Relaxed structures from a DFT study of InGaZnO4 (R3m) with Br on 6.25% of the O sites (3.1×10²¹ cm⁻³); crystal with Ga and Zn in separate layers, periodic array of neutral dopants, site beside 1 Ga and 3 Zn, at the undoped r2SCAN lattice

They can include metastable forms, forms that only their symmetry keeps from distorting, and reference structures, such as a clean host or a free molecule. Many lattices were held, and may come from another functional.

A doped cell (Ga4In4Zn4O15Br), relaxed in r2SCAN on the undoped crystal's lattice:
{"group": "R3m", "cell": {"a": 6.621, "c": 25.765}, "sites": [["Br", "3a", 0, 0, 0.1566], ["Ga", "3a", 0, 0, 0.0603], ["Ga", "9b", 0.0005, 0.5003, 0.0677], ["In", "3a", 0, 0, 0.2867], ["In", "9b", 0.0047, 0.5024, 0.2858], ["O", "3a", 0, 0, 0.4014], ["O", "3a", 0, 0, 0.5765], ["O", "3a", 0, 0, 0.9894], ["O", "9b", 0.0025, 0.5013, 0.5802], ["O", "9b", 0.0075, 0.5038, 0.1436], ["O", "9b", 0.1674, 0.3348, 0.3264], ["O", "9b", 0.1685, 0.3369, 0.7345], ["Zn", "3a", 0, 0, 0.5011], ["Zn", "9b", 0.0711, 0.5355, 0.5077]]}

A doped cell (Ga4In4Zn4O15Br), relaxed in r2SCAN on the undoped crystal's lattice:
{"group": "R3m", "cell": {"a": 6.621, "c": 25.765}, "sites": [["Br", "3a", 0, 0, 0.0642], ["Ga", "3a", 0, 0, 0.5758], ["Ga", "9b", 0.171, 0.342, 0.9005], ["In", "3a", 0, 0, 0.781], ["In", "9b", 0.1765, 0.353, 0.1266], ["O", "3a", 0, 0, 0.4997], ["O", "3a", 0, 0, 0.6504], ["O", "3a", 0, 0, 0.8997], ["O", "9b", 0.0111, 0.5056, 0.0795], ["O", "9b", 0.1668, 0.3335, 0.8258], ["O", "9b", 0.1683, 0.3367, 0.2343], ["O", "9b", 0.1722, 0.3444, 0.9759], ["Zn", "3a", 0, 0, 0.9766], ["Zn", "9b", 0.0075, 0.5037, 0.0034]]}
